compound	space group	case	measured	theory	result
TiTa4W3	Pmmm	(010) surface	-	r²SCAN	surface energy per unit area 2.9 J m-2
Rh4Pt5	I4/mmm	(110) surface	-	r²SCAN	work function Φ 5.4 eV
CaSb4Te7	P-3m1	-	-	r2SCAN+rVV10	magnetic moment per atom 0.0 μ_B/atom
Ca3Ga3TaSi2O14	P321	-	density = 4.63 g/cm³ (langasite type, single crystal, 298 K)	r2SCAN+rVV10	crystal density 4.69 g cm⁻³; E<sub>hull</sub> (compound itself excluded from the hull) 16 meV per atom; E<sub>coh</sub> 6.15 eV per atom
NiBeP	F-43m, cubic	(331) facet, spin-restricted	-	r²SCAN	surface energy per unit area 1.5 J m-2
Sc<sub>2</sub>GeN	P6<sub>3</sub>/mmc, hexagonal	(10-11) facet	-	r²SCAN	surface energy per unit area 1.5 J m-2
AgCrSe2	R3m	-	bulk modulus = 57.8 GPa (roughly, at room temperature, from ultrasonic speeds of sound)	r²SCAN	bulk modulus K 71 GPa
DyTiSi	P4/nmm, tetragonal	-	-	r²SCAN	mean atomic volume 21 Å^3/atom
Ir2NbAl	P4/mmm	(102) surface	-	r²SCAN	surface energy per unit area 2.5 J m-2
Te<sub>7</sub>O<sub>6</sub>F<sub>30</sub>	R-3, rhombohedral	-	-	HSE	theoretical band-gap energy 4.8 eV
Nb3Ir	Pm-3n	-	-	r²SCAN	magnetic moment per atom 0.0 μ_B/atom
La<sub>2</sub>Rh<sub>2</sub>Cd	P4/mbm, tetragonal	-	-	r²SCAN	magnetic moment per atom 0.0 μ_B/atom